Simulation summary

## NaLi2TaO4 (space group C2/m)
G0W0 from r2SCAN results
least direct gap by G0W0 from r2SCAN: 6.03 eV
excess of the least direct gap over the band gap by G0W0 from r2SCAN: 0.18 eV

## Al₂CaP₂ (space group P6₃/mmc, #194), start: r²SCAN
G0W0 from r2SCAN results
least direct gap by G0W0 from r2SCAN: 2.74 eV
excess of the least direct gap over the band gap by G0W0 from r2SCAN: 1.50 eV

## GaZnAgTe₃ (space group C222₁, #20), start: r²SCAN
G0W0 from r2SCAN results
least direct gap by G0W0 from r2SCAN: 1.57 eV
excess of the least direct gap over the band gap by G0W0 from r2SCAN: 0.00 eV

## GaScZn₃O₆ (space group R3m, #160)
G0W0 from r2SCAN results
least direct gap by G0W0 from r2SCAN: 3.89 eV
excess of the least direct gap over the band gap by G0W0 from r2SCAN: 0.00 eV

## GaAsH₂Cl₂ (space group Imm2, #44), start: r²SCAN
G0W0 from r2SCAN results
least direct gap by G0W0 from r2SCAN: 5.01 eV
excess of the least direct gap over the band gap by G0W0 from r2SCAN: 0.06 eV

## In₃LiP₂S₂ (space group P4̄m2, #115), start: r²SCAN
G0W0 from r2SCAN results
least direct gap by G0W0 from r2SCAN: 2.10 eV
excess of the least direct gap over the band gap by G0W0 from r2SCAN: 0.00 eV

## CdHgSiTe₄ (space group P4̄2₁m, #113), start: r²SCAN
G0W0 from r2SCAN results
least direct gap by G0W0 from r2SCAN: 1.98 eV
excess of the least direct gap over the band gap by G0W0 from r2SCAN: 0.00 eV

## CsBrF (space group I4/mmm, #139)
G0W0 from r2SCAN results
least direct gap by G0W0 from r2SCAN: 5.77 eV
excess of the least direct gap over the band gap by G0W0 from r2SCAN: 0.07 eV

## Nb₂NaO₄Br₃ (space group Cmm2, #35), start: r²SCAN
G0W0 from r2SCAN results
least direct gap by G0W0 from r2SCAN: 3.10 eV
excess of the least direct gap over the band gap by G0W0 from r2SCAN: 0.05 eV

## AlLiCs₂As₂ (space group Ibam, #72), start: r²SCAN
G0W0 from r2SCAN results
least direct gap by G0W0 from r2SCAN: 2.77 eV
excess of the least direct gap over the band gap by G0W0 from r2SCAN: 0.17 eV

## SbTeI (space group R3m, #160), start: r²SCAN
G0W0 from r2SCAN results
least direct gap by G0W0 from r2SCAN: 1.30 eV
excess of the least direct gap over the band gap by G0W0 from r2SCAN: 0.03 eV

## HfO₅Cl₂ (space group C222, #21)
G0W0 from r2SCAN results
least direct gap by G0W0 from r2SCAN: 5.99 eV
excess of the least direct gap over the band gap by G0W0 from r2SCAN: 0.17 eV

## WOBr₄ (space group I4, #79), start: r²SCAN
G0W0 from r2SCAN results
least direct gap by G0W0 from r2SCAN: 2.20 eV
excess of the least direct gap over the band gap by G0W0 from r2SCAN: 0.00 eV

## zircon-type VScO₄, start: r²SCAN
G0W0 from r2SCAN results
least direct gap by G0W0 from r2SCAN: 4.69 eV
excess of the least direct gap over the band gap by G0W0 from r2SCAN: 0.00 eV
experiment: optical gap = 3.49 eV (77 K, lowest band of the luminescence excitation spectrum)

## Ta₇Zn₄Li₅O₂₄ (space group R3, #146), start: r²SCAN
G0W0 from r2SCAN results
least direct gap by G0W0 from r2SCAN: 5.40 eV
excess of the least direct gap over the band gap by G0W0 from r2SCAN: 0.09 eV

## TlCl (space group Cmcm, #63), start: r²SCAN
G0W0 from r2SCAN results
least direct gap by G0W0 from r2SCAN: 4.04 eV
excess of the least direct gap over the band gap by G0W0 from r2SCAN: 0.09 eV
experiment: TlCl (Pm-3m): smallest direct gap = 3.42 eV